DFT results

anhydrous phase B (Mg14Si5O24) (-1% biaxial strain in the (001) plane) was studied in HSE06, where its unit-cell edge length a equals 9.956 Å, its b equals 14.04 Å, its lattice parameter c equals 5.903 Å, its density equals 3.479 g cm⁻³, its ⟨dNN⟩ equals 1.811 Å and its shortest bond length from Mg to its first coordination sphere equals 1.967 Å. Measurements on Mg14Si5O24 (Pbam) find a = 10.048, b = 14.178, c = 5.868 Å (diffraction, on the paper's own axes). Measurements on unstrained Mg14Si5O24 (anhydrous B, Pbam) find a density of 3.435 g/cm³ (from X-ray cell).
Within r²SCAN, CrV4 (R-3m) (-2% uniaxial strain along [0001]) is found to have a unit-cell edge length a of 4.196 Å, a lattice parameter c of 12.58 Å, a density of 6.644 g cm⁻³, a ⟨dNN⟩ of 2.484 Å, a shortest bond length from V to its first coordination sphere of 2.440 Å and a largest V–ligand distance in the first coordination shell of 2.927 Å.
NiCO3 (R-3c) (-1% uniaxial strain along [1-100]) was studied in r²SCAN (remark: not the ground state), where its unit-cell edge length a equals 4.567 Å, its lattice parameter c equals 14.66 Å, its density equals 4.439 g cm⁻³, its ⟨dNN⟩ equals 1.442 Å, its shortest bond length from Ni to its first coordination sphere equals 2.055 Å and its largest Ni–ligand distance in the first coordination shell equals 2.068 Å. Experiment gives unstrained NiCO3 (calcite type, R-3c) a = 4.598, c = 14.723 Å (299 K, X-ray diffraction). Experiment gives unstrained NiCO3 (gaspeite, R-3c) a density of 4.388 g/cm³.
Within r²SCAN, CoCuP2O7 (C2) (at 8 GPa) is found to have a unit-cell edge length a of 6.442 Å, a b of 8.096 Å, a lattice parameter c of 4.424 Å, a density of 4.409 g cm⁻³ and a ⟨dNN⟩ of 1.596 Å.
Ga2MoTi2 (P4/mbm) was studied in r²SCAN, where its unit-cell edge length a equals 6.771 Å, its lattice parameter c equals 3.418 Å, its density equals 7.017 g cm⁻³ and its ⟨dNN⟩ equals 2.522 Å.
Within GGA-PBEsol, MnFePt2Ni4 (Pmm2) is found to have a unit-cell edge length a of 3.623 Å, a b of 3.667 Å, a lattice parameter c of 7.269 Å, a density of 12.65 g cm⁻³, a ⟨dNN⟩ of 2.523 Å and a shortest bond length from Ni to its first coordination sphere of 2.486 Å.
Within HSE06, AgCaTeF (P4/nmm) (+1% uniaxial strain along [001]) is found to have a unit-cell edge length a of 4.162 Å, a lattice parameter c of 9.752 Å, a density of 5.791 g cm⁻³, a ⟨dNN⟩ of 2.660 Å, a shortest bond length from Ca to its first coordination sphere of 2.417 Å and a largest Ca–ligand distance in the first coordination shell of 2.417 Å.
Within r²SCAN, AlSc3N4 (P2/m) (+1.5% biaxial strain in the (100) plane) is found to have a unit-cell edge length a of 5.382 Å, a b of 3.163 Å, a lattice parameter c of 10.49 Å, a density of 4.120 g cm⁻³, a ⟨dNN⟩ of 2.164 Å and a shortest bond length from N to its first coordination sphere of 2.099 Å.